DFT results

* hexagonal Zr3Ru3SiP2 (P-62m, no. 189): r2SCAN meta-GGA heat of formation -1.19 eV per atom
* tetragonal NbO(PO4): r2SCAN meta-GGA optical permittivity ε_opt 3.81, lowest optical phonon frequency 69 cm⁻¹, top of the phonon spectrum at Γ with the LO–TO correction applied 1227 cm⁻¹, inverse effective dielectric constant (1/ε∞ − 1/ε_0) 0.172
* monoclinic NaAl2Se3I (Cm, no. 8): r²SCAN+rVV10 heat of formation -1.06 eV per atom
* Hg2WTe2O8 (P-1): HSE06 hybrid DFT (remark: without LO-TO splitting) top zone-centre optical mode 986 cm⁻¹
* rhombohedral Ba5SrC12O12N12 (R32, no. 155): HSE06 hybrid DFT calculated min. direct gap 6.01 eV
* orthorhombic Li2O2 (Immm, no. 71): r2SCAN meta-GGA volume per atom 8.2 Å^3/atom [experiment: Li2O2 (P63/mmc): volume 8.37 Å³/atom (diffraction)]
* orthorhombic Co2NiBe2B (Cmcm, no. 63): r2SCAN meta-GGA mass per unit volume 7.04 g cm⁻³, electronic density of states at the Fermi level N(EF) 0.26 per eV per atom
* SbPO4 (P21/m): derived from G₀W₀@r²SCAN calculated G0W0 band gap 6.66 eV